Calculated properties

Cd₃MgS₄ [#65]; PET-OMat-S (machine-learned potential); volume: 20 Å³/atom
Zn₃SeTe₂ [#156]; PBE+D3(BJ); mean electron effective mass: 0.09 m_e
ZrV4N5 [R-3m]; MACE-MPA-0 (machine-learned potential); volume: 9 Å³/atom
PrCoB₃C [#55]; DFT (PBE); lattice constant a: 5.832 Å; lattice constant b: 11.31 Å; lattice constant c: 3.708 Å
ThC12 [Fm-3m]; r2SCAN meta-GGA; density: 6.428 g/cm³; mean distance to the nearest neighbour: 1.576 Å; lattice constant a: 7.298 Å; mean distance from the C site to its 5 nearest neighbours: 1.768 Å
Bi₃Se₄, free-standing 2D crystal; DFT-LDA; density of states within about 0.2 eV of the Fermi level: 0.320 states/eV per atom
TiNb2TaC4 [P2/m], +0.8% biaxial strain in the (010) plane; PET-MAD-S 1.6 (machine-learned potential); energy relative to the unstrained cell: 2.183 meV/atom; mean in-plane stress, positive in tension: 3.896 GPa
Ga₂SeS [#187]; PET-MAD-S 1.6+D3(BJ) (machine-learned potential); volume: 23 Å³/atom
CoNi₃ [#139], [001] axis strained by +3%, remaining dimensions unchanged; DFT (PBEsol); net magnetic moment: 0.9 μB/atom; vs experiment: unstrained CoNi3 (alloy, Fm-3m): saturation moment per atom 0.9625 μB (magnetic induction)
Co₉S₈ [#225], (001) plane strained biaxially by +2.25%; MACE-MPA-0 (machine-learned potential); volume: 14 Å³/atom; vs experiment: unstrained Co9S8 (Fm-3m): volume 14.39 Å³/atom (diffraction)
Zn2SeS [P-4m2], +2% biaxial strain in the (001) plane, other dimensions held; Stillinger-Weber (force field); energy relative to the unstrained cell: 9.126 meV/atom; mean in-plane stress, positive in tension: 3.291 GPa
La₂Ag₂ZnSn [#7]; DFT (PBEsol); density of states within about 0.4 eV of the Fermi level: 0.719 states/eV per atom
InAl₃O₆ [#146]; PBE+D3(BJ); hole mass (harmonic mean over directions): 2.129 m_e
NaAgCl2 [P-3m1], -2.25% biaxial strain in the (0001) plane; DFT-LDA; theoretical smallest direct gap: 1.340 eV
ZnSiN₂ [#160], -0.75% strain applied along the [112̄0] axis; DFT (PBEsol); lattice constant a: 3.059 Å; lattice constant c: 15.51 Å; density: 4.839 g/cm³; mean distance to the nearest neighbour: 1.776 Å; shortest distance from N to its first shell of neighbours: 1.653 Å; longest distance from N to its first shell of neighbours: 2.092 Å
MoVTe₂Se₂ [#156], (0001) plane strained biaxially by +1%; DFT-LDA; density of states within about 0.2 eV of the Fermi level: 0.336 states/eV per atom; spin polarisation near the Fermi level: -39.15 %; largest spin moment on one atom: 0.850 μB; energy relative to the unstrained cell: 2.372 meV/atom; mean in-plane stress, positive in tension: 1.701 GPa
Mo₂Se₃Te [#156], ε_biax = -3% in the (0001) plane, all other strains zero; PBE+D3(BJ); mean distance to the nearest neighbour: 2.543 Å; shortest distance from Te to its first shell of neighbours: 2.691 Å; longest distance from Te to its first shell of neighbours: 2.691 Å
GaAlP₂ [#115], (001) plane strained biaxially by +1%; GFN1-xTB (tight binding); volume: 22 Å³/atom
MnSe [#194], cell parameters taken from MnTe; DFT (PBE); net magnetic moment: 0.0 μB/atom
CoFe [#166]; DFT (PBEsol); net magnetic moment: 1.9 μB/atom; vs experiment: CoFe (Pm-3m): saturation moment per atom 2.4 μB (nearly complete atomic order)
Ir2GaSb [P-6m2]; r2SCAN meta-GGA; theoretical band gap: 0.0 eV
rock-salt PbSe [Fm-3m], started as rocksalt; r2SCAN+rVV10; formation energy: -0.7 eV/atom; vs experiment: formation enthalpy -102.9 kJ/mol (298 K)
ScGaAl2N4 [P-42m]; DFT (PBE); volume: 12 Å³/atom
In₂B₃NAs₄ [#160]; r2SCAN+rVV10; density of states within about 0.2 eV of the Fermi level: 0.183 states/eV per atom